First-principles data

Ge6Si (C2/m)
functional: MACE-MPA-0 (machine-learned potential)
formation enthalpy: 0.01 eV/atom

hcp Re (P63/mmc)
functional: PBEsol
lattice parameter a: 2.751 Å
cell parameter along the c axis: 4.442 Å
measured: a = 2.761, c = 4.458 Å (hcp, 293 K)

tetragonal ordered Hf₀.₂₅Zr₀.₇₅O₂ (#121)
functional: GLLB-SC
electron effective mass: 1.09 m_e

trigonal Sn₅SiGe₆ (#157)
functional: r2SCAN
modulus of rigidity (Hill average): 38.81 GPa
Young's modulus (Voigt–Reuss–Hill average): 95.19 GPa
highest zone-center phonon frequency of the computed cell: 365.7 1/cm
enthalpy of mixing ΔH_mix from the P63mc end members SiGe and SnGe: 10.94 meV/atom
Poisson's ratio from the Hill-averaged bulk and shear moduli: 0.226
Vickers hardness (empirical model): 5.860 GPa

monoclinic InPd₂Rh₂Mn (#6), gold replacing palladium (AuPd) (next to 2 In, 3 Mn, 1 Pd and 6 Rh), x_Au = 25%
functional: PBEsol
lattice parameter a: 5.518 Å
cell parameter along the b axis: 3.933 Å
cell parameter along the c axis: 8.254 Å
mean distance between the dopant and its 12 nearest neighbours: 2.769 Å
change in average atomic volume: 1.461 %

MgCdHgS3 (P3m1), In substituting for Hg, 1 in 4
functional: r2SCAN
substitution energy E_sub: -0.40 eV

hexagonal CuSrP (#194), silicon replacing phosphorus (SiP), site fraction 1/8
functional: PBE
substitution energy E_sub: 1.41 eV

cubic PdTe₂(111) surface (#205), thickness t = 7.6 Å
functional: PBE
remark: doubtful: it includes the strain energy of another functional's geometry
γ_surf: 0.44 J m⁻²

YTaO4 (P21)
functional: PBEsol
formation enthalpy: -3.31 eV/atom
measured: YTaO4 (M' monoclinic, P2/c): formation enthalpy = -2067 kJ/mol (powder, 298 K, oxide melt solution calorimetry with literature oxide enthalpies)

Janus SnSSe, atomically thin sheet, 5 layers thick
functional: r2SCAN
remark: doubtful
electron affinity χ: 5.07 eV

orthorhombic BN (#42), atomically thin sheet, 4 layers thick
functional: LDA
energy of cleavage: 0.15 J m⁻²

trigonal ordered InSe₀.₅S₀.₅ (#164), atomically thin sheet, 1 ML
functional: PBE+D3(BJ)
remark: doubtful
E_vac − E_VBM: 6.30 eV

rhombohedral SnPbSSe (#160)
functional: PBEsol
remark: without LO-TO splitting
maximum zone-center phonon frequency (no LO-TO splitting): 185 1/cm

trigonal PtK₂F₆ (#147), neutral potassium vacancy (VK), cell size N_atoms = 27
functional: PBEsol
average outward relaxation of the first-neighbor shell around the defect: 0.062 Å
maximum host-atom displacement: 0.164 Å

monoclinic ordered Ge₀.₀₆₂₅Si₀.₉₃₇₅ (#8), neutral silicon vacancy (VSi) (site 14 of 15), 48-atom supercell, Si-rich conditions
functional: PBEsol
remark: doubtful
defect formation enthalpy ΔH_f: 2.64 eV

orthorhombic ZrO₂(100) surface (#29), thickness t = 13.3 Å
functional: RPBE
electron affinity χ: 3.26 eV
measured: ZrO2 (phase not stated): electron affinity = 2.4 eV

YInSSe2, sheet
functional: r2SCAN
remark: doubtful
electron affinity χ: 5.22 eV

GaAlNAs (P3m1), C substituting for N, 1 in 9
functional: PBE+D3
remark: doubtful: it includes the strain energy of another functional's geometry
substitution energy E_sub: 1.18 eV

trigonal Al₂GaInP₄ (#156), neutral antisite phosphorus on the indium sublattice (PIn), cell size N_atoms = 32
functional: PBEsol
average outward relaxation of the first-neighbor shell around the defect: -0.083 Å
maximum host-atom displacement: 0.140 Å

orthorhombic ZnCaF₄(010) surface (#65), thickness t = 10.6 Å
functional: PBE0@PBE
calculated minimum direct band gap: 7.633 eV

hexagonal CrMo₃N₄(11-20) surface (#187), thickness t = 4.2 Å
functional: PBE
remark: doubtful
⟨d_NN⟩: 2.020 Å
separation of the film's two opposite outermost atomic planes: 2.760 Å
shortest interatomic distance d_min: 1.900 Å

Fe3O4 (I41/amd), Co substituting for Fe (4-fold site), 1 in 12
functional: PBEsol
substitution energy E_sub: 1.06 eV

orthorhombic Nb₂CN(100) surface (#44), thickness t = 6.0 Å
functional: PBEsol
remark: doubtful: the average over energy may be far from the value at the Fermi level itself, and can even change the other way
DOS within ~0.2 eV of E_F: 0.664 states/eV per atom

triclinic Zn₃MgSi₄N₈ (#1)
functional: PBE+D3(BJ)
V/N: 10.5 Å^3/atom

TiGeO4 (Pmn21)
functional: MACE-MPA-0 (machine-learned potential)
V/N: 10.2 Å^3/atom

trigonal PdRb₂C₂(11-20) surface (#164), thickness t = 5.3 Å
functional: PBEsol
γ_surf: 0.23 J m⁻²

tetragonal Al₅Cu₄Fe (#123)
functional: PBEsol
lowest zone-centre optic mode frequency (negative when imaginary): 84.75 1/cm

tetragonal AlKTe₂(101) surface (#140), thickness t = 10.7 Å
functional: HSE06@PBE
calculated minimum direct band gap: 2.737 eV

tetragonal WGeSi(110) surface (#107), thickness t = 4.6 Å
functional: revPBE
DOS within ~0.2 eV of E_F: 0.923 states/eV per atom

B2NP (R3m)
functional: PET-OMAD-S (machine-learned potential)
V/N: 8.7 Å^3/atom

orthorhombic Zr₂CSi (#26), neutral silicon interstitial (Siᵢ), cell size N_atoms = 32
functional: PBEsol
DOS within ~0.4 eV of E_F: 0.382 states/eV per atom

trigonal Si₃GeSn₂ (#156)
functional: MACE-MPA-0 (machine-learned potential)
V/N: 25.6 Å^3/atom